Simulation summary

1. RhPdAs in P-62m, (10-10) surface, 5.6 Å film: r²SCAN+D3(BJ) work function 4.66 eV
2. TaFeTe2 in P3m1, sheet, 3 layers: PBEsol+SOC density of states within about 0.2 eV of the Fermi level 0.557 states/eV per atom, largest spin moment on one atom 0.834 μB, largest orbital moment on one atom, in size 0.030 μB
3. CuAl2-type AgIn2, molybdenum at the indium position, 1 out of 16: PBEsol+DMFT largest lasting moment of a d shell in the paramagnet 1.550 μB, largest instantaneous moment of a d shell 2.447 μB
4. MgMoO4 in C2/c: HSE06+D3 calculated smallest direct gap 4.673 eV; vs lab value: MgMoO4 (C2/m): optical gap 4.97 eV (the energy at which the edge's Urbach tails converge, from 100 to 500 K, by optical absorption, on a single crystal)
5. HfNbTi3C5 in R3m, tantalum at the titanium position (site 3 of 3), 1 out of 12: r²SCAN lattice constant a 3.138 Å, lattice constant c 38.32 Å, mean distance from the doped site to its 6 nearest neighbours 2.206 Å, change in volume per atom 0.458 %
6. ordered Zr0.5Ti0.5Se1.5Te0.5 in Pm, antimony at the tellurium position (next to 2 Ti and 1 Zr), 1 out of 4: optB88-vdW density of states within about 0.4 eV of the Fermi level 0.376 states/eV per atom
7. TiCr in P63/mmc, Fe substituting for Cr, 1 in 18: r²SCAN substitution energy -0.69 eV
8. chalcostibite copper antimony disulfide: optB88-vdW calculated widest gap near the Fermi level 0.674 eV, calculated gap between filled and empty levels 0.674 eV; vs lab value: band gap 1.5 eV
9. YCu4Zn2 in I4/mmm: N12 density of states within about 0.2 eV of the Fermi level 0.473 states/eV per atom
10. Fe2Ga2S5, aluminum at the iron position in a sheet, 1 out of 8: r²SCAN (remark: not the ground state; doubtful: the cells may be in different spin or electronic states, so their differences needn't come from the stated change) density of states within about 0.4 eV of the Fermi level 0.270 states/eV per atom
11. Sc2Ru3Ni in R-3m, hafnium at the scandium position, 1 out of 8: vdW-DF-cx density of states within about 0.4 eV of the Fermi level 0.889 states/eV per atom
12. Cs5AuAs2 in R-3m: AM05 (remark: doubtful: it includes the strain energy of another functional's geometry) energy of formation -0.53 eV/atom
13. Sr3IrN3 in P63/m, C substituting for N, 1 in 12: LDA (remark: doubtful: it includes the strain energy of another functional's geometry) substitution energy 2.16 eV
14. zirconium monosulfide in P4/nmm, nitrogen at the sulfur position, 1 out of 16: r²SCAN lattice constant a 3.590 Å, lattice constant c 5.497 Å, mean distance from the doped site to its 6 nearest neighbours 2.327 Å, change in volume per atom -1.579 %
15. Ru6NiAl7 in R-3, tin at the aluminum position (next to 2 Ni and 6 Ru), 1 out of 14: PBEsol substitution energy 1.10 eV
16. YPd2Sn(1 1 0) in Fm-3m, 4.7 Å thick: WC work function 3.10 eV
17. Pt2SnSi2 in P63/mmc, As substituting for Sn, 1 in 8: BLYP density of states within about 0.4 eV of the Fermi level 0.334 states/eV per atom
18. K2SnHfSe4 in P2/m, gallium at the tin position, 1 out of 4: r²SCAN lattice constant a 7.275 Å, lattice constant b 4.056 Å, lattice constant c 7.817 Å, mean distance from the doped site to its 6 nearest neighbours 2.831 Å, change in volume per atom -1.927 %
19. ordered Cd0.75Zn0.25Se0.5Te0.5 in Amm2, neutral tellurium on the zinc site, simulation box of 32 atoms: r²SCAN mean outward shift of the defect site's first shell of neighbours 0.271 Å, largest shift of a host atom 0.561 Å
20. ordered Sn0.25Si0.25Ge0.5 in C222, neutral tin on the germanium site (site 1 of 2), simulation box of 24 atoms: LDA calculated widest gap near the Fermi level 0.375 eV, calculated gap between filled and empty levels 0.375 eV
21. cerium antimonide(0 0 1) in Fm-3m, 15.7 Å thick: LDA (VWN) (remark: doubtful) net moment 0.41 μB/atom
22. gamma-Nb4N3, gold at the niobium position (5-fold site), 1 out of 20: HSE06 density of states within about 0.4 eV of the Fermi level 0.308 states/eV per atom
23. Ca2GaAl2(0 1 0) in C2/m, 6.7 Å thick: HSE06 calculated band gap 0.00 eV
24. YNi2Al2 in I4/mmm: PBEsol lowest optical phonon at the zone centre (negative if imaginary) 138.7 cm⁻¹
25. platinum disulfide in Fd-3m: HSE06 calculated smallest direct gap 2.210 eV
26. ordered In0.25Ga0.75P0.25As0.75 in Pmm2: HSE06 calculated widest gap near the Fermi level 1.243 eV, calculated gap between filled and empty levels 1.243 eV
27. In2HfSiO7 in Cm: PBEsol mean electronic relative permittivity 3.748, long-wavelength refractive index (mean over directions) 1.936
28. LaFeSi2 in Cmcm: HSE06 density of states within about 0.2 eV of the Fermi level 0.346 states/eV per atom
29. ordered W0.5Mo0.5SeTe in Cm, freestanding sheet, 1-layer-thick film: HSE06+D3 mean distance to the nearest neighbour 2.575 Å, height between the outermost atoms 3.641 Å, lattice constant a 3.376 Å, lattice constant b 5.848 Å
30. Rh4Ni3Ge(1 0 0) in I4/mmm, 3.8 Å thick: PBEsol+SOC density of states within about 0.2 eV of the Fermi level 1.550 states/eV per atom, largest spin moment on one atom 0.805 μB, largest orbital moment on one atom, in size 0.079 μB
31. CsLiCd3O4 in Cm, neutral vacant cadmium site (site 1 of 3), simulation box of 27 atoms: r²SCAN mean outward shift of the defect site's first shell of neighbours 0.292 Å, largest shift of a host atom 0.429 Å
32. InSnSe3 in P-1, (001) surface, 21.6 Å film: LDA work function 5.41 eV